| Formula | Space group | Case | Method | Mean atomic volume [Å^3/atom] | measured |
|---|---|---|---|---|---|
| GeS4Sb2 | I-4m2, #119 | - | DFT-PBE | 23.6 | - |
| GaIn3S6 | R3, #146 | - | DFT-PBEsol | 20.9 | - |
| C2SiW | P3m1, #156 | - | DFT-PBE | 11.8 | - |
| CuLi2NbO4 | P-6m2, #187 | - | DFT-PBEsol | 11.3 | - |
| In2GaN3 | P3m1 | - | rSCAN | 14.2 | - |
| Mg2O5Zn3 | Cm, #8 | +1% uniaxial strain along [100] | DFT (LDA) | 11.5 | - |
| ClMn2P | P4mm, #99 | - | DFT (LDA) | 16.5 | - |
| Sb2S3 | R-3m | - | r2SCAN+rVV10 | 24.3 | Sb2S3 (Pnma): volume = 24.38 Å³/atom (293 K, diffraction) |
| BiCa6N2Si | Fm-3m, #225 | - | DFT (r2SCAN) | 22.6 | - |
| GeIr3PtSi3 | Pm, #6 | - | MACE-MPA-0 (machine-learned potential) | 15.0 | - |
| N2TaV | P-6m2, #187 | at 3 GPa | DFT (LDA) | 9.3 | - |
| ZnSc2O4 | Fd-3m | +1% biaxial strain in the (001) plane | DFT-PBEsol | 11.8 | - |
| Cu3Mg2Zn | R-3m, #166 | - | DFT-PBE | 14.8 | - |
| Se4SnTi | Imma, #74 | - | MACE-MPA-0 (machine-learned potential) | 26.0 | - |
| TiNbAlC | P-3m1 | -1.5% uniaxial strain along [0001] | DFT-PBEsol | 13.8 | - |
| ScP | F-43m | - | DFT-PBEsol | 25.3 | ScP (Fm-3m): volume = 18.74 Å³/atom (diffraction) |
| 211 MAX phase AlCZr2 | - | +0.5% uniaxial strain along [0001] | DFT-PBEsol | 17.1 | - |
| NiAs-type MoN | - | - | DFT-PBEsol | 9.8 | MoN (P63mc): volume = 10.01 Å³/atom (diffraction) |
| GeSiW | Cmcm, #63 | -0.8% uniaxial strain along [100] | DFT (LDA) | 13.9 | - |
| GeHfCSn | R3m | - | DFT-PBEsol | 19.4 | - |
| AuSb3 | P4/mmm, #123 | - | DFT-PBE | 28.3 | AuSb3 (Im-3m): volume = 28.09 Å³/atom (diffraction) |
| CsF4OV | Pnma, #62 | - | PBE+U | 18.9 | volume = 17.43 Å³/atom (diffraction) |
| CaO8Pt3Sr | R3m, #160 | - | DFT-PBE | 14.1 | - |
| Al4As3P | Amm2, #38 | - | DFT-PBE | 22.9 | - |